Computed values

formula	space group	system	method	remark	result	measured
Ag2Cu2TiS4	I-42m	Sc substituting for Ti, 1 in 4	r2SCAN meta-GGA	-	theoretical largest E<sub>g</sub> near the Fermi energy 1.768 eV; theoretical occupied-unoccupied gap 0.000 eV	-
SnTaSSe<sub>3</sub>	-	Bi on the Se site (next to 1 Sn and 2 Ta) in a sheet, 4.17% Bi	r2SCAN meta-GGA	-	vertical distance between the top and bottom atoms 3.761 Å; average distance from the dopant site to its 3 nearest neighbors 2.974 Å; relative change in area per atom 1.323 %	-
HfZrC	P3m1	N substituting for C, 1 in 9	HSE06 hybrid DFT	-	mean density of states in a window of roughly ±0.4 eV centred on E<sub>F</sub> 0.532 states/eV per atom	-
intermetallic RuRhAl<sub>2</sub>	Fm-3m	neutral antisite Al on the Rh sublattice, 32-atom cell	AM05	doubtful	mean density of states in a window of roughly ±0.4 eV centred on E<sub>F</sub> 0.253 states/eV per atom	-
ZrBrCl	P2<sub>1</sub>/m	2D sheet, 1 layer	r²SCAN+D3(BJ)	-	energy of cleavage 0.3 J m⁻²	-
intermetallic VNi<sub>2</sub>Al<sub>3</sub>	P4/mmm	(110) facet, 3.9 Å film	DFT (PBEsol)	-	E<sub>vac</sub> − E<sub>F</sub> 4.5 eV	-
VHfS<sub>2</sub>Se<sub>2</sub>	-	neutral S vacancy (next to 1 Hf and 2 V) in a sheet, 36-atom cell, from the pure elements	DFT-LDA	doubtful: it includes the strain energy of another functional's geometry	formation enthalpy 1.8 eV	-
K6H4ClF	C2/m	-	r²SCAN+D4	-	theoretical bandgap energy 4.0 eV	-
NiAs-type CuSn	P6<sub>3</sub>/mmc	-	DFT-LDA	-	mean density of states in a window of roughly ±0.4 eV centred on E<sub>F</sub> 0.319 states/eV per atom	-
anti-K2NiF4-type Bi<sub>2</sub>Ca<sub>4</sub>O	-	-	r2SCAN meta-GGA	-	unit-cell edge length a 4.737 Å; unit-cell edge length c 16.50 Å	a = 4.719 Å
iron nitride Fe<sub>8</sub>N	I4/mmm	(101) facet, 8.3 Å film	HSE06 hybrid DFT	-	E<sub>vac</sub> − E<sub>F</sub> 4.5 eV	-
Ti2NbSi6	C222	neutral Nb-on-Si antisite (10-fold site), 36-atom cell	r2SCAN meta-GGA	-	mean outward displacement of first-shell atoms from the defect site 0.053 Å; maximum host-atom displacement 0.111 Å	-